Simulation summary

When MgCd₂HgTe₄ in Cm, No. 8 (+1.2% axial strain in the [001] direction) is calculated with HSE06+D3(BJ), the computed bandgap is 1.49 eV.
We ran PBE on Al₆PAs₂Sb₃ in P3m1, No. 156 and found that its directional harmonic mean hole mass ⟨1/mh*⟩⁻¹ is 0.263 m0.
We ran RPBE on MnFeCo2Ni4 in Pmm2 and found that its computed bandgap is 0.00 eV.
We ran LDA on LaCo₂As₂ in I4/mmm, No. 139 (constrained to the LaCo₂P₂ lattice) and found that its net spin moment is 0.00 μB per atom. In the lab, unstrained LaCo2As2 (I4/mmm) shows a saturation moment per atom of 0.2 μB (single crystal, 2 K, magnetization against field).